{"compound": "YSc2In3N6", "space_group": "P4/mmm", "system": "neutral Sc vacancy, 48-atom cell", "method": "DD-PBE0", "remark": "doubtful: the moment doesn't fit the electron count, so bands are partly filled on this k-mesh", "calculated widest gap in the density of states around EF [eV]": 0.860, "calculated energy of the lowest unoccupied state relative to the highest occupied state [eV]": 0.000, "net spin magnetisation per cell [μ_B]": 2, "highest spin moment of any atom [μ_B]": 0.252}
{"compound": "BiSb₅SeTe₈", "space_group": "P1, No. 1", "system": "neutral missing tellurium atom (VTe) (site 3 of 8), 30-atom cell", "method": "r2SCAN+D3(BJ)", "calculated widest gap in the density of states around EF [eV]": 0.398, "calculated energy of the lowest unoccupied state relative to the highest occupied state [eV]": 0.398}
{"compound": "Li₇TaO₆", "space_group": "R3, No. 146", "system": "sulfur replacing oxygen (SO) (6-fold site), 1 in 24", "method": "DFT (PBEsol)", "calculated widest gap in the density of states around EF [eV]": 3.720, "calculated energy of the lowest unoccupied state relative to the highest occupied state [eV]": 3.720}
{"compound": "HfTi₃O₈", "space_group": "Cm, No. 8", "system": "neutral missing titanium atom (VTi) (site 1 of 3), 36-atom cell", "method": "r2SCAN meta-GGA", "calculated widest gap in the density of states around EF [eV]": 1.307, "calculated energy of the lowest unoccupied state relative to the highest occupied state [eV]": 0.866}
{"compound": "K₅AuBi₂", "space_group": "R-3m, No. 166", "method": "HSE06 hybrid DFT", "calculated widest gap in the density of states around EF [eV]": 0.810, "calculated energy of the lowest unoccupied state relative to the highest occupied state [eV]": 0.810}
{"compound": "InVO₄-V", "system": "manganese replacing vanadium (Mn_V), 1 in 4", "method": "HSE06 hybrid DFT", "calculated widest gap in the density of states around EF [eV]": 1.901, "calculated energy of the lowest unoccupied state relative to the highest occupied state [eV]": 0.783, "net spin magnetisation per cell [μ_B]": 2, "highest spin moment of any atom [μ_B]": 2.617}
{"compound": "CaV₂O₆", "space_group": "C2/m, No. 12", "system": "tungsten replacing vanadium (W_V), 1 in 6", "method": "DD-PBE0", "calculated widest gap in the density of states around EF [eV]": 3.267, "calculated energy of the lowest unoccupied state relative to the highest occupied state [eV]": 1.573, "net spin magnetisation per cell [μ_B]": 1, "highest spin moment of any atom [μ_B]": 0.421}
{"compound": "LiH2AsOF6", "space_group": "Imma", "system": "neutral Li vacancy, 44-atom cell", "method": "HSE06 hybrid DFT", "calculated widest gap in the density of states around EF [eV]": 6.234, "calculated energy of the lowest unoccupied state relative to the highest occupied state [eV]": 0.110, "net spin magnetisation per cell [μ_B]": 1}
{"compound": "Ga7P6As", "space_group": "R3", "system": "Si substituting for Ga (site 3 of 3), 1 in 14", "method": "DFT (PBEsol)", "calculated widest gap in the density of states around EF [eV]": 1.387, "calculated energy of the lowest unoccupied state relative to the highest occupied state [eV]": 0.000}
{"compound": "UCaO₄", "space_group": "R-3m, No. 166", "system": "neutral missing uranium atom (VU), 24-atom cell", "method": "M06-SX", "remark": "doubtful", "calculated widest gap in the density of states around EF [eV]": 1.028}
{"compound": "TlPS3", "space_group": "Immm", "system": "neutral S vacancy (2-fold site), 40-atom cell", "method": "HSE06 hybrid DFT", "calculated widest gap in the density of states around EF [eV]": 2.799, "calculated energy of the lowest unoccupied state relative to the highest occupied state [eV]": 2.799}
{"compound": "RbUO₃", "space_group": "Pm-3m, No. 221", "system": "cesium replacing rubidium (CsRb), 1 in 7", "method": "HSE06 hybrid DFT", "remark": "doubtful", "calculated widest gap in the density of states around EF [eV]": 3.398}
{"compound": "Zn₂SiO₄-V", "system": "silver replacing zinc (AgZn) (site 2 of 3), 1 in 8", "method": "AM05", "remark": "doubtful", "calculated widest gap in the density of states around EF [eV]": 1.454, "experiment": "undoped Zn2SiO4 (willemite, R-3): band gap = 5.4 eV"}
{"compound": "c-Zr3N4", "space_group": "I-43d", "method": "TASK", "calculated widest gap in the density of states around EF [eV]": 1.294, "calculated energy of the lowest unoccupied state relative to the highest occupied state [eV]": 1.294, "experiment": "band gap = 1.6 eV (cubic (c-Zr3N4))"}
{"compound": "CaCrF5", "space_group": "C2/m", "system": "Ni substituting for Cr (site 1 of 2), 1 in 4", "method": "r2SCAN meta-GGA", "calculated widest gap in the density of states around EF [eV]": 2.020}
{"compound": "Al₂O₃", "space_group": "Pm, No. 6", "method": "DFT-LDA", "calculated widest gap in the density of states around EF [eV]": 4.398, "calculated energy of the lowest unoccupied state relative to the highest occupied state [eV]": 4.398, "experiment": "Al2O3 (R-3c): band gap = 9.0 eV"}
{"compound": "orthorhombic BaSiO₃", "system": "gallium replacing silicon (GaSi), 1 in 8", "method": "DD-RSH-CAM", "remark": "doubtful", "calculated widest gap in the density of states around EF [eV]": 5.195}
{"compound": "Cd₇S₃Se₂Te₂", "space_group": "Imm2, No. 44", "system": "antimony replacing tellurium (SbTe), 1 in 4", "method": "HSE06 hybrid DFT", "calculated widest gap in the density of states around EF [eV]": 0.506, "calculated energy of the lowest unoccupied state relative to the highest occupied state [eV]": 0.000}
{"compound": "Na₂LiTlCl₆", "space_group": "R3, No. 146", "system": "neutral missing thallium atom (VTl), 40-atom cell", "method": "HSE06 hybrid DFT", "calculated widest gap in the density of states around EF [eV]": 2.563, "calculated energy of the lowest unoccupied state relative to the highest occupied state [eV]": 2.563, "net spin magnetisation per cell [μ_B]": 3, "highest spin moment of any atom [μ_B]": 0.440}
{"compound": "Ti₂MnF₉", "space_group": "P-3m1, No. 164", "method": "HSE06 hybrid DFT", "remark": "doubtful", "calculated widest gap in the density of states around EF [eV]": 2.119}
{"compound": "RbK₂Bi", "space_group": "Fm-3m, No. 225", "method": "DD-r2SCANH", "calculated widest gap in the density of states around EF [eV]": 1.244, "calculated energy of the lowest unoccupied state relative to the highest occupied state [eV]": 1.244}
{"compound": "NaTlCdTe2", "space_group": "C2/m", "system": "Li substituting for Cd, 1 in 6", "method": "AK13", "calculated widest gap in the density of states around EF [eV]": 1.859, "calculated energy of the lowest unoccupied state relative to the highest occupied state [eV]": 0.000}
{"compound": "MgH₄O₂At₂", "space_group": "C2/m, No. 12", "system": "sulfur replacing oxygen (SO), 1 in 8", "method": "DFT (PBEsol)", "calculated widest gap in the density of states around EF [eV]": 2.455, "calculated energy of the lowest unoccupied state relative to the highest occupied state [eV]": 2.455}
{"compound": "Mg₃Sn₂ZnO₆", "space_group": "Pm, No. 6", "system": "neutral missing oxygen atom (VO) (next to 1 Mg and 3 Sn), 24-atom cell", "method": "DFT-LDA", "calculated widest gap in the density of states around EF [eV]": 0.527, "calculated energy of the lowest unoccupied state relative to the highest occupied state [eV]": 0.527}
{"compound": "Fr₂ScAgCl₆", "space_group": "I4/mmm, No. 139", "method": "r2SCAN+D3(BJ)", "calculated widest gap in the density of states around EF [eV]": 3.653, "calculated energy of the lowest unoccupied state relative to the highest occupied state [eV]": 3.653}
{"compound": "Ba₂CuWO₆", "space_group": "I4/mmm, No. 139", "method": "MS0", "remark": "doubtful: the run may have ended in a false, metastable or unconverged electronic or spin state", "calculated widest gap in the density of states around EF [eV]": 1.427, "calculated energy of the lowest unoccupied state relative to the highest occupied state [eV]": 0.000}
{"compound": "LuBiO₃", "space_group": "Cc, No. 9", "method": "HSE06 hybrid DFT", "calculated widest gap in the density of states around EF [eV]": 4.034, "calculated energy of the lowest unoccupied state relative to the highest occupied state [eV]": 4.034}
{"compound": "LiCaGaN₂", "space_group": "P2₁/c, No. 14", "system": "arsenic replacing nitrogen (AsN) (site 2 of 2), 1 in 16", "method": "r2SCAN meta-GGA", "calculated widest gap in the density of states around EF [eV]": 2.378, "calculated energy of the lowest unoccupied state relative to the highest occupied state [eV]": 2.378}
{"compound": "InGa₃Al₄P₈", "space_group": "R3m, No. 160", "method": "HSE06 hybrid DFT", "calculated widest gap in the density of states around EF [eV]": 1.879, "calculated energy of the lowest unoccupied state relative to the highest occupied state [eV]": 1.879}
{"compound": "GaS", "space_group": "R-3m", "system": "C substituting for S, 1 in 14", "method": "rev-vdW-DF2", "calculated widest gap in the density of states around EF [eV]": 0.973, "calculated energy of the lowest unoccupied state relative to the highest occupied state [eV]": 0.247, "experiment": "GaS (3-layer polytype, R-3m): band gap = 2.55 eV (film, room-temperature photoluminescence)"}
{"compound": "Ca2MgO3", "space_group": "P-3m1", "system": "Ga substituting for Mg, 1 in 4", "method": "WC", "remark": "doubtful: the moment doesn't fit the electron count, so bands are partly filled on this k-mesh", "calculated widest gap in the density of states around EF [eV]": 2.451, "calculated energy of the lowest unoccupied state relative to the highest occupied state [eV]": 0.000}
{"compound": "BaPtAs₂O₈", "space_group": "C2/m, No. 12", "system": "neutral missing oxygen atom (VO) (site 3 of 3), 36-atom cell", "method": "MS1", "calculated widest gap in the density of states around EF [eV]": 1.598, "calculated energy of the lowest unoccupied state relative to the highest occupied state [eV]": 1.598}